With r2SCAN+U, we obtain for CrCsF3 (P4/mmm) a largest atomic moment of 3.22 μB, a magnetisation of 0.00 T and a lead of parallel spins over the best other order of -9 meV per magnetic atom.
With a learned potential, at 300 K with vibrations, on a structure that the potential relaxed and DFT didn't, we obtain for Al6Pt5Y3 (Immm) a volume at 300 K with vibrations by a learned potential of 17.56 Å³ per atom.
Calculations on MnCaP2 (P2_1/m) with DFT-r2SCAN yield a formation energy of -0.93 eV per atom.
With DFT-r2SCAN, we obtain for MnLa3N5 (I4/mcm) a calculated band gap of 0.00 eV.
With r2SCAN+rVV10, we obtain for Mn4As2Te (R-3m) a calculated band gap of 0.37 eV.
With r2SCAN+rVV10, we obtain for Tl5Rb2Br7 (Immm) a calculated least direct gap of 2.93 eV.
With r2SCAN+U, we obtain for Fe2LiF5 (Fddd) a net magnetic moment of 0.00 μB per atom.
With r2SCAN+rVV10, we obtain for BiMnBaH (R-3m) a largest atomic moment of 4.32 μB, a magnetisation of 0.00 T and a lead of parallel spins over the best other order of -188 meV per magnetic atom.
With DFT-r2SCAN, we obtain for perovskite VMnO3 (Pnma) a lead of parallel spins with both orders on one structure of -2.2 meV per magnetic atom, a change of the lead of parallel spins for each 1% more volume of 0.66 meV per magnetic atom, an excess volume of parallel spins over the opposed order of 0.24 % and a size of the moments with parallel spins over that in the opposed order of 1.03.
With r2SCAN+rVV10, we obtain for MgFeO3H (P-3m1) a volume of 9.8 Å³ per atom.
Calculations on ordered Sr0.5Ca0.5S (P4/mmm) with DFT-HSE06 yield a calculated band gap of 3.41 eV.
With DFT-r2SCAN, we obtain for VThO4 (I4_1/amd) a density of 6.57 g/cm³, an energy above competing phases of 48 meV/atom and a cohesive energy of 7.03 eV/atom.
Calculations on VO (Fm-3m) with PBE+U yield a volume of 10.4 Å³ per atom. Measurements on it find a volume of 8.74 Å³/atom (diffraction).
Calculations on Mn3Li4O8 (F222) with r2SCAN+U yield a net magnetic moment of 0.60 μB per atom.
Calculations on FeGeO4H (Pm) with r2SCAN+U yield a largest atomic moment of 3.95 μB, a magnetisation of 0.00 T and a lead of parallel spins over the best other order of -25 meV per magnetic atom.
With DFT-r2SCAN, we obtain for LaSCl (P2_1/c) a volume of 29.0 Å³ per atom. Experimentally, LaSCl (Pbcm) has a volume of 28.01 Å³/atom (diffraction).
Calculations on InAuCs2Br6 (Fm-3m) with DFT-r2SCAN yield a volume of 33.8 Å³ per atom.
Calculations on RhGe3AsP2 (Cm) with DFT-r2SCAN yield a density of 5.88 g/cm³, an energy above competing phases of 26 meV/atom and a cohesive energy of 4.14 eV/atom.
Calculations on CdNa2O2 (C2/c) with DD-r2SCANH with spin-orbit coupling yield a calculated band gap of 3.46 eV.
With r2SCAN+rVV10, we obtain for 2H-SnS2 (P-3m1) a volume of 23.1 Å³ per atom.
With DFT-PBE, we obtain for Cd2BaP2 (I4_1/amd) a net magnetic moment of 0.00 μB per atom.
Calculations on MnCsN2 (Fd-3m) with DFT-r2SCAN yield a formation energy of -0.33 eV per atom.
With the learned potential PET-MAD, at its own relaxed structure and not DFT's, we obtain for NbTiF6 (P4/mbm) a volume in a learned potential, at its own relaxed structure of 15.83 Å³ per atom, a formation energy in a learned potential, at its own relaxed structures of -3.186 eV per atom and an energy above rivals in a learned potential, at its own relaxed structures of 167 meV per atom.
With r2SCAN+D4, we obtain for NbO2I (Pnma) a formation energy of -2.24 eV per atom.